Calculated properties

Formula & Symmetry & Case & Theory & Result & experiment \\
\hline
CeVO4 & I41/amd & - & DFT (LDA) & Ce spin moment 0.65 μB & - \\
rock-salt SrSe & Fm-3m & - & r2SCANh & modulus of elasticity in shear (isotropic) 30.4 GPa; polycrystalline Young's modulus E 74.5 GPa; ν (polycrystalline) 0.227; elastic stiffness c11 105 GPa; elastic stiffness c12 15.7 GPa; elastic stiffness c13 15.7 GPa & - \\
eta-AuSn4 & Ccce & - & AM05 & length of lattice vector a 6.535 angstrom; unit-cell edge length b 11.674 angstrom; lattice parameter c 6.517 angstrom & a = 6.516 Å (298 K, Bond X-ray diffractometry, on the paper's own axes) \\
chromium fluoride (CrF$_{3}$) & R$\bar{3}$c, rhombohedral & - & DFT (LDA) & V/N 10.9 A^3/atom & - \\
MoSi2-type Al$_{2}$Os & - & - & vdW-DF2 & V/N 14.7 A^3/atom & - \\
La10OSe14 & I41/acd & - & DFT (PBEsol) & formation energy from the elements -2.16 eV/atom & - \\
rubidium silver vanadium sulfide (Rb$_{2}$AgVS$_{4}$) & Fddd, orthorhombic & - & PBE0 & computed minimum vertical gap between the valence and conduction bands 3.28 eV & - \\
rock-salt YN & Fm-3m & on the r2SCAN structure & PBEsol with ACBN0's U's & computed band gap 1.67 eV & band gap = 1.5 eV \\
LuCd$_{4}$O$_{10}$B$_{3}$ & Cm, monoclinic & - & PBE+D3 & V/N 11.9 A^3/atom & volume = 11.77 Å³/atom (293 K, diffraction) \\
α-CsCl & Pm-3m & - & revTPSS & formation energy from the elements -2.01 eV/atom & formation enthalpy = -106.3 kcal/mol (from solid metal and gaseous halogen) \\
Co-Ga compound CoGa$_{3}$ & P4$_{2}$/mnm, tetragonal & - & rVV10 & length of lattice vector a 6.315 angstrom; lattice parameter c 6.546 angstrom & a = 6.242, c = 6.441 Å (powder X-ray diffraction with Si internal standard) \\
C40 VSi$_{2}$ & - & - & MS2 & formation energy from the elements -0.36 eV/atom & formation enthalpy = -112.4 kJ/mol, or -0.3883 eV/atom (powder, high-temperature calorimetry) \\